{"formula": "NaCsSe", "sg": "P4/nmm, #129", "xc": "DFT-HSE06", "calculated min. direct gap [eV]": 3.22}
{"formula": "SnHgCu2Te2S2", "sg": "C2, #5", "xc": "DFT-HSE06", "calculated min. direct gap [eV]": 0.55, "calculated band gap with SOC [eV]": 0.46}
{"formula": "Al4SiO8", "sg": "P21", "xc": "DFT-HSE06", "calculated min. direct gap [eV]": 6.09, "measured": "Al4SiO8 (mullite, Pbam): band gap 7.7 eV (single crystal, electron energy loss)"}
{"formula": "strontium phosphinate", "sg": "C2/c, #15", "xc": "DFT-HSE06", "calculated min. direct gap [eV]": 7.14}
{"formula": "Li2TeS3", "sg": "P21/c, #14", "xc": "DFT-HSE06", "calculated min. direct gap [eV]": 1.84, "calculated band gap with SOC [eV]": 1.78, "measured": "band gap 1.95 eV (powder, diffuse reflectance)"}
{"formula": "Cd3Cu2P10", "sg": "R3m, #160", "xc": "DFT-HSE06", "calculated min. direct gap [eV]": 1.66}
{"formula": "Al2SeS2", "sg": "I41md, #109", "xc": "DFT-HSE06", "calculated min. direct gap [eV]": 3.93}
{"formula": "Pt3Mg2O8", "sg": "R-3m, #166", "xc": "DFT-HSE06", "calculated min. direct gap [eV]": 3.57}